DFT results

When tetragonal rubidium fluoroborate (space group I4<sub>1</sub>/amd) is calculated with r2SCAN meta-GGA, the enthalpy of formation is -3.2 eV per atom. In experiments on RbBF4 (Pnma), the formation enthalpy is -1880 kJ/mol (298.15 K, National Bureau of Standards critical evaluation of thermochemical measurements).
When triclinic Fe<sub>4</sub>Na<sub>3</sub>O<sub>7</sub> (space group P1) is calculated with r2SCAN+U, the enthalpy of formation is -1.7 eV per atom.
When orthorhombic PbSr<sub>3</sub>H<sub>2</sub> (space group Cmcm) is calculated with r2SCANh, the enthalpy of formation is -0.7 eV per atom.
When BiAlPoTe4 (space group I-4) is calculated with r2SCAN+rVV10, the enthalpy of formation is -0.2 eV per atom.
We ran r2SCAN+rVV10 on monoclinic Ni<sub>3</sub>SiSe (space group P2<sub>1</sub>/m) and found that its enthalpy of formation is -0.4 eV per atom.
When rhombohedral Fe<sub>11</sub>Zr<sub>2</sub>Si<sub>6</sub> (space group R-3m) is calculated with r2SCAN meta-GGA, the enthalpy of formation is -0.4 eV per atom.
When hexagonal Pt<sub>2</sub>Pd<sub>3</sub>Co (space group P-62m) is calculated with r2SCAN meta-GGA, the enthalpy of formation is 0.0 eV per atom.
We ran DFT (PBE) on tetragonal Ta<sub>7</sub>ZrSeS (space group P4/nmm) and found that its enthalpy of formation is -0.4 eV per atom.
When MgVMoO4 (space group C2221) is calculated with r2SCAN+U, the enthalpy of formation is -2.5 eV per atom.
We ran r2SCAN meta-GGA on tetragonal Mn<sub>2</sub>TiGe<sub>2</sub> (space group I4/mmm) and found that its enthalpy of formation is -0.2 eV per atom.
We ran DFT (PBE) on Sr3SeCl4 (space group R-3m) and found that its enthalpy of formation is -2.4 eV per atom.
We ran r2SCAN meta-GGA on rhombohedral TiPaAcBaO<sub>6</sub> (space group R3) and found that its enthalpy of formation is -3.4 eV per atom.